Computed values

- MgHgZnTe3 [C222]: SevenNet-l3i5+D3(BJ) (machine-learned potential) volume 32.1 Å³ per atom
- ordered Ge$_{0.5}$Si$_{0.5}$O$_2$ [#65]: PET-OMat-S+D3(BJ) (machine-learned potential) volume 8.7 Å³ per atom
- MoSeTe [P-6m2]: PET-OMat-S+D3(BJ) (machine-learned potential) volume 21.8 Å³ per atom
- GaTlSeTe [#8]: LDA volume 26.2 Å³ per atom
- AlScO$_3$ [#12]: PBE volume 11.5 Å³ per atom; vs experiment: AlScO3 (Pnma): volume 9.30 Å³/atom (283 K, diffraction)
- GaSi$_2$ [#164]: PBEsol volume 15.5 Å³ per atom
- TiMo [Cmmm]: EAM (force field) (remark: doubtful: it relaxed to a cell whose proportions differ from the given one's by over 8%) volume 16.5 Å³ per atom
- TaO$_2$ [#88]: PBE volume 11.9 Å³ per atom
- β-tridymite SiO2 [P63/mmc], -3% biaxial strain in the (11-20) plane: BKS (force field) volume 16.5 Å³ per atom; vs experiment: unstrained SiO2 (P63/mmc): volume 15.23 Å³/atom (diffraction)
- CrInO$_3$ [#161], +2% (11-20) biaxial strain: PET-OMat-S (machine-learned potential) volume 11.8 Å³ per atom
- NbWCN [P3m1], +1.5% biaxial strain in the (0001) plane: MACE-MPA-0 (machine-learned potential) volume 10.8 Å³ per atom
- In2AlP2Sb [Imm2], +0.75% biaxial strain in the (100) plane: PBEsol volume 26.7 Å³ per atom
- zinc-blende CdTe [#216], ε_[110] = +2.4%, uniaxial: PET-OMat-S+D3(BJ) (machine-learned potential) volume 34.9 Å³ per atom; vs experiment: unstrained CdTe (F-43m): volume 34.01 Å³/atom (diffraction)
- AuK$_5$O$_2$I$_2$ [#55], under 1 GPa: WC volume 26.3 Å³ per atom; vs experiment: AuK5O2I2 (Pbam) at ambient pressure: volume 27.84 Å³/atom (diffraction)
- SrAl2Ge2 [P-3m1]: PET-MAD-S 1.6 (machine-learned potential) volume 23.2 Å³ per atom
- trigonal Te [P3121], +2.4% uniaxial strain along [1-100]: LDA volume 32.5 Å³ per atom; vs experiment: unstrained Te (P3121): volume 33.94 Å³/atom (diffraction)
- Ni$_2$Pt$_3$Fe$_5$ [#123]: SevenNet-0 (machine-learned potential) volume 12.9 Å³ per atom
- Al$_3$Ga$_2$YN$_6$ [#8]: PBE volume 12.2 Å³ per atom
- ordered Sn$_{0.75}$Si$_{0.25}$O$_2$ [#71]: PBEsol volume 11.1 Å³ per atom
- Mn2CuNiIn8 [P422]: PBE volume 20.3 Å³ per atom
- SnNiCuAg [#216]: PBE volume 15.6 Å³ per atom
- Mg3Ti2O7 [Cmc21], +2.4% biaxial strain in the (001) plane: rigid-ion Morse (force field) volume 10.6 Å³ per atom
- FeAl [Pm-3m]: PBEsol volume 11.6 Å³ per atom; vs experiment: volume 12.32 Å³/atom (diffraction)
- MnNaH$_3$ [#221]: PBEsol (remark: not the ground state) volume 10.1 Å³ per atom